rhenium molybdenum oxide Re$_{3}$MoO$_{12}$ (Cmmm); GGA-PBEsol; density of electronic states g(E) within roughly 0.4 eV on either side of the Fermi level 0.193 states/eV per atom
Co-Au-Sn compound CoAuSn$_{8}$ (C222); GGA-PBEsol; density of electronic states g(E) within roughly 0.2 eV on either side of the Fermi level 0.374 states/eV per atom
Ag-Mg-Pb compound Ag$_{2}$MgPb (P6$_{3}$/mmc); GGA-PBEsol; average volume per atom 22.1 Å³ per atom
BiVO4 (I-4m2), at 5 GPa; vdW-DF-C09; average volume per atom 14.0 Å³ per atom [expt.: BiVO4 (Pbcn) at ambient pressure: volume = 13.44 Å³/atom (diffraction)]
cadmium mercury sulfide Cd$_{2}$HgS$_{3}$ (Imm2); Stillinger-Weber (force field); B$_{0}$ 63 GPa
barium aluminum silicide Ba$_{3}$Al$_{2}$Si$_{2}$ (Immm), +3% biaxial strain in the (010) plane; GGA-PBEsol; density of electronic states g(E) within roughly 0.2 eV on either side of the Fermi level 0.489 states/eV per atom; total energy per atom referenced to zero strain 12.59 meV/atom; mean in-plane normal stress in the tension-positive convention 2.202 GPa
Cr (I-43m); GGA-PBE; average volume per atom 11.9 Å³ per atom [expt.: Cr (Im-3m): volume = 11.99 Å³/atom (diffraction)]
hafnium zirconium titanium oxide Hf$_{2}$ZrTiO$_{8}$ (Pm), +1.6% uniaxial strain along [010], other dimensions held; GGA-PBEsol; theoretical band gap 3.01 eV
Ga$_{2}$In$_{2}$SbAs$_{3}$ (R3m); PET-OMat-S (machine-learned potential) (remark: without LO-TO splitting); highest phonon wavenumber at q = 0 (without LO–TO splitting) 239 cm-1
Ti$_{2}$LiO$_{4}$ spinel; GFN1-xTB (tight binding); density of electronic states g(E) within roughly 0.4 eV on either side of the Fermi level 0.501 states/eV per atom
hcp Nb (P63/mmc); CHGNet 0.3.0 (machine-learned potential) (remark: doubtful: it relaxed to a cell whose proportions differ from the given one's by over 8%); average volume per atom 18.9 Å³ per atom [expt.: Nb (Im-3m): volume = 18.07 Å³/atom (diffraction)]
CsCl-type AuLi (Pm$\bar{3}$m); GGA-PBEsol; density of electronic states g(E) within roughly 0.2 eV on either side of the Fermi level 0.248 states/eV per atom
MoSSe (P-6m2), -2% biaxial strain in the (0001) plane; MACE-MPA-0+D3(BJ) (machine-learned potential); average volume per atom 18.4 Å³ per atom
1T-SnSe$_{2}$ (P$\bar{3}$m1); PBE0; theoretical band gap 1.58 eV [expt.: band gap = 1.2 eV (300 K, optical absorption)]
CuLiB$_{2}$Si$_{2}$ (P$\bar{3}$m1), at 3 GPa; GGA-PBE; density of electronic states g(E) within roughly 0.2 eV on either side of the Fermi level 0.151 states/eV per atom
HfSTe (P3m1); AM05; density of electronic states g(E) within roughly 0.2 eV on either side of the Fermi level 0.227 states/eV per atom; Fermi-surface average of v$_{F}$ 3.945 10⁵ m/s
LaNi2Si2 (I4/mmm); PET-MAD-S 1.6 (machine-learned potential) (remark: without LO-TO splitting); highest phonon wavenumber at q = 0 (without LO–TO splitting) 332 cm-1
Co-Ni compound CoNi (R$\bar{3}$m); LDA; net magnetic moment μ 1.10 μB/atom [expt.: CoNi (alloy, Fm-3m): saturation moment per atom = 1.235 μB (magnetic induction)]
Ga$_{2}$TeSe, two-dimensional (2D) nanosheet; LDA; theoretical band gap 1.14 eV
La2BiInO6 (P-6m2); GGA-PBE; average volume per atom 17.1 Å³ per atom
CaCr2O4 (Fd-3m), spins alternating (001) planes; LDA+U; theoretical E$_{g}$ (direct) 2.895 eV
cesium aluminum oxide CsAlO$_{2}$ (Fd$\bar{3}$m); LDA; Hill-averaged shear modulus G$_{H}$ 48.29 GPa; aggregate Young's modulus Y (VRH) 125.7 GPa; elastic constant C$_{11}$ 133.1 GPa; elastic constant C$_{12}$ 92.05 GPa; elastic constant C$_{44}$ 84.61 GPa
PtHfS$_{2}$Se$_{2}$ (P3m1), +1% uniaxial strain along [1-100]; GLLB-SC; hole effective mass (harmonic mean over directions) 1.302 m_e
titanium tantalum silicide Ti$_{3}$TaSi$_{8}$ (C222); SCAN; theoretical band gap 0.00 eV